Simulation summary

Compound, Space group, System, Functional, Remark, Result, measured
niobium vanadium nitride NbVN2, P-6, -3% biaxial strain parallel to (0001), PET-OMat-S (machine-learned potential), -, "energy relative to the unstrained cell 42.66 meV/atom; mean in-plane stress, positive in tension -24.40 GPa", -
Pb2TiSnO6, I4/m, +0.5% biaxial strain in the (110) plane, LDA, -, "energy relative to the unstrained cell 0.543 meV/atom; mean in-plane stress, positive in tension 1.712 GPa", -
AsAl2BN4, Cm, -, PBEsol, -, lattice constant a 10.92 Å; lattice constant b 2.843 Å; lattice constant c 4.888 Å; density 4.300 g/cm³; mean distance to the nearest neighbour 1.763 Å; β of the conventional cell 94.85 °, -
chalcopyrite silver gallium selenide, I-42d, uniaxially strained by +1.6% along [100], PBEsol, -, volume 24.5 Å³ per atom, unstrained AgGaSe2 (I-42d): volume 24.26 Å³/atom (diffraction)
tantalum vanadium carbide TaVC2, R-3m, -, r2SCAN, -, volume 10.1 Å³ per atom, -
magnesium platinum arsenide MgPtAs2, R3m, -, PBE, -, density of states within about 0.2 eV of the Fermi level 0.586 states/eV per atom; mean Fermi velocity 4.578 10⁵ m/s, -
Sc2In2Al3N7, R3m, -2% biaxial strain in the (0001) plane, r2SCAN, -, theoretical smallest direct gap 1.780 eV, -
Mn7SbO12, Cm, -, PBE+U, -, largest spin moment on one atom 4.040 μB, -
AlSc2GaB2N6, Cm, uniaxially strained by -2% along [100], PET-MAD-S 1.6 (machine-learned potential), -, volume 10.2 Å³ per atom, -
α-quartz silica, P3221, +0.5% biaxial strain parallel to (0001), Tersoff (force field), -, "energy relative to the unstrained cell 0.218 meV/atom; mean in-plane stress, positive in tension 0.507 GPa", -
cobalt(II) fluoride, P42/mnm, -, r²SCAN+rVV10, -, largest spin moment on one atom 2.591 μB, "ordered moment 2.57 μB (rutile, powder, for Co, neutron diffraction)"
AgInBi, Imm2, -1% uniaxial strain along [010], PBE+D3(BJ), -, volume 24.3 Å³ per atom, -
PtVS2Se2, P-3m1, -, LDA, doubtful: it includes the strain energy of another functional's geometry, formation energy -0.60 eV per atom, -
magnesium iron oxide MgFeO3, R-3, uniaxially strained by -1% along [0001], PET-OMat-S (machine-learned potential), -, "energy relative to the unstrained cell 0.546 meV/atom; uniaxial stress, positive in tension -1.713 GPa", -
stannite-type ZnCu2GeTe4, -, under 4 GPa, PET-OMat-S (machine-learned potential), -, volume 26.1 Å³ per atom, -
barium tungsten sulfide Ba3WS6, Fm-3m, under 1.5 GPa, r2SCAN, -, volume 28.3 Å³ per atom, -